Simulation summary

tungsten molybdenum sulfide (WMoS4) (space group C2/m), sheet, 2 layers thick by HSE06@PBE => ionization potential 5.56 eV
lithium tantalum niobium oxide (Li2TaNbO6) (space group Amm2), (010) facet, 10.0 Å slab by DFT-PBE => ionization potential 7.51 eV
manganese bismuth telluride (MnBi2Te4), sheet by DFT-PBEsol => ionization potential 4.66 eV
rock-salt RbCl(001) surface (space group Fm-3m), 9.8 Å slab by r2SCAN+D3(BJ) => ionization potential 6.34 eV
sodium sulfide (NaS2) (space group I-42d), (110) facet, 10.3 Å slab by optB88-vdW => ionization potential 5.40 eV
Na2LiGa3S3Se3(10-10) surface (space group P31m), 11.1 Å slab by HSE06@PBE (remark: doubtful: the cells may differ in a second way, such as a distortion that only some of them made, so their differences needn't come from the stated change) => ionization potential 6.68 eV
InAlSe2, sheet by HSE06@PBE => ionization potential 6.19 eV
magnesium titanium oxide (MgTiO3) (space group C2/m), (001) facet, 19.1 Å slab by DFT-PBEsol => ionization potential 6.48 eV
tungsten molybdenum selenide (WMoSe4) (space group Pmmn), sheet, 2 layers thick by optB88-vdW => ionization potential 5.18 eV
gallium aluminum antimonide (GaAlSb2) (space group P3m1), (11-20) facet, 8.7 Å slab by HSE06@PBE => ionization potential 5.17 eV
beryllium tin arsenide (BeSnAs2) (space group R3m), (11-20) facet, 3.9 Å slab by DFT (LDA) => ionization potential 5.35 eV
MgSnBi2 intermetallic (space group R3m), (11-20) facet, 9.7 Å slab by DFT-PBE => ionization potential 4.38 eV
magnesium oxide (MgO), (001) facet, 4.3 Å slab by DFT-PBE => ionization potential 5.27 eV [experiment: MgO (Fm-3m): ionisation energy 6.7 eV (MIES)]
zirconium titanium oxide (ZrTiO4), (100) film, ca. 10 Å thick, outermost oxygen exchanged for sulfur by DFT (r2SCAN) => ionization potential 7.49 eV
hexagonal GeO2(0001) surface, 7.6 Å slab by PBE0@PBE => ionization potential 10.01 eV
Ga2TeSe (space group R3m), sheet, 1L nanosheet by PBE+D3(BJ) (remark: doubtful) => ionization potential 5.05 eV
Sn3SSe2(10-10) surface (space group P-3m1), 7.2 Å slab by hybrid DFT (HSE06) => ionization potential 5.25 eV
Ga4AlSb5 (space group R3m), (11-20) surface, 4.3 Å film by PBE+D3 => ionization potential 4.70 eV
chalcopyrite BeSiAs2 (space group I-42d), (110) surface, 11.3 Å film by WC => ionization potential 5.19 eV
CuPt-ordered Ga2AsSb (space group R3m), (11-20) surface, 4.2 Å film by DFT-PBEsol => ionization potential 5.06 eV
α-GeSe (space group Pnma), sheet, 2 layers by rev-vdW-DF2 => ionization potential 4.70 eV [experiment: GeSe (orthorhombic layered, Pnma): ionisation energy 5.48 eV (XPS)]
GeSi2(11-20) surface (space group P3m1), H-terminated 5.8 Å slab by r2SCAN+rVV10 => ionization potential 4.88 eV
magnesium cadmium zinc selenide (MgCdZn3Se5) (space group Imm2), (100) facet, 6.1 Å slab by HSEsol => ionization potential 6.27 eV
HfTiO4 (space group I-4m2), (100) surface, 3.9 Å film by hybrid DFT (HSE06) => ionization potential 8.30 eV